Computed values

When La2Y3LuO9 [P3m1] is calculated with SevenNet-l3i5 (machine-learned potential), the volume is 14.6 Å³/atom. When HfTaSe$_4$ [P$\bar{3}$m1, trigonal] is calculated with optB88-vdW, the formation energy is -1.08 eV/atom. We ran PBEsol on Co$_4$Cu [R$\bar{3}$m, rhombohedral] and found that its formation energy is 0.06 eV/atom. When La$_2$FeIr$_4$Ga$_3$ [P$\bar{4}$m2, tetragonal] is calculated with optB86b-vdW (remark: not the ground state), the density of states within about 0.2 eV of the Fermi level is 0.718 states/eV per atom, the spin polarisation near the Fermi level is -30.66 % and the largest spin moment on one atom is 2.705 μB. Measurements on Cu3AsS4 (Pmn21) find a volume of 18.27 Å³/atom (diffraction). When Cu3AsS4 [Pmm2] is calculated with PBEsol (remark: doubtful: it relaxed to a cell whose proportions differ from the given one's by over 8%), the volume is 18.1 Å³/atom. When GeNi6Ga [P4/mmm] is calculated with HSE06, the density of states within about 0.2 eV of the Fermi level is 0.149 states/eV per atom, the spin polarisation near the Fermi level is 90.80 % and the largest spin moment on one atom is 0.641 μB. When Mn2CoPd3 [Cmmm] is calculated with optB88-vdW, the theoretical band gap is 0.00 eV. When Mg$_4$Bi$_2$N [I4/mmm, tetragonal] is calculated with TM, the density of states within about 0.2 eV of the Fermi level is 0.359 states/eV per atom. We ran r2SCAN on WOs$_2$Ni [P4/mmm, tetragonal] and found that its bulk modulus is 340 GPa. When C$_3$H$_{20}$N$_4$O$_{10}$ [Fmm2, orthorhombic] (at 1 gigapascals) is calculated with DD-RSH-CAM, the theoretical smallest direct gap is 9.986 eV. When CaMgPH [P63mc] is calculated with PBEsol, the volume is 18.2 Å³/atom. We ran PBEsol on Ga2Si2S7 [C2/m] and found that its theoretical band gap is 1.00 eV. As measured, GeS2 (I-42d) has a volume of 22.88 Å³/atom (diffraction). When GeS$_2$ [P6$_3$/mmc, hexagonal] is calculated with rev-vdW-DF2, the volume is 18.5 Å³/atom. We ran DD-RSH-CAM on Si$_2$HCl$_5$ [P2$_1$/c, monoclinic] and found that its theoretical smallest direct gap is 8.530 eV. When YRh2GaGe [P4/nmm] is calculated with r2SCAN, the density of states within about 0.2 eV of the Fermi level is 0.585 states/eV per atom, the shear modulus (Hill average) is 39.05 GPa, the Young's modulus (Hill average) is 107.7 GPa, the elastic constant C11 is 186.1 GPa, the elastic constant C12 is 124.8 GPa and the elastic constant C13 is 130.5 GPa. When Mn$_2$Al [I4/mmm, tetragonal] ((110) biaxial strain, ε = +0.5%) is calculated with r2SCAN, the volume is 11.4 Å³/atom. When MnFeAu$_4$Pd$_3$ [P1, triclinic] is calculated with r2SCAN, the net magnetic moment is 0.91 μB/atom. When Ca$_2$Fe$_2$N$_3$ [C2/m, monoclinic] is calculated with BLYP, the density of states within about 0.2 eV of the Fermi level is 0.644 states/eV per atom. When Y$_3$AlO$_6$ [R$\bar{3}$, rhombohedral] (at 9 gigapascals) is calculated with LDA (remark: doubtful: it includes the strain energy of another functional's geometry), the enthalpy relative to the R3 structure is -56.76 meV/atom. We ran PBEsol+SOC on PrTeCl [P4/nmm, tetragonal] and found that its net magnetic moment is 0.66 μB/atom. We ran MS2 on PdTe [Fm-3m] and found that its density of states within about 0.2 eV of the Fermi level is 0.575 states/eV per atom, its mean Fermi velocity is 9.913 10⁵ m/s and its energy relative to the P63/mmc structure is 81.22 meV/atom. When Ta$_2$VPd$_{12}$ [I4/m, tetragonal] is calculated with r2SCAN, the formation energy is -0.34 eV/atom. We ran HSE06 on CuCd$_2$ScTe$_4$ [I$\bar{4}$2m, tetragonal] (using the CuCd$_2$GaTe$_4$ cell parameters) and found that its bulk modulus is 53 GPa. When Ca2RhO4 [I4/mmm] is calculated with HSE06, the density of states within about 0.2 eV of the Fermi level is 0.101 states/eV per atom, the spin polarisation near the Fermi level is -100 % and the largest spin moment on one atom is 0.620 μB.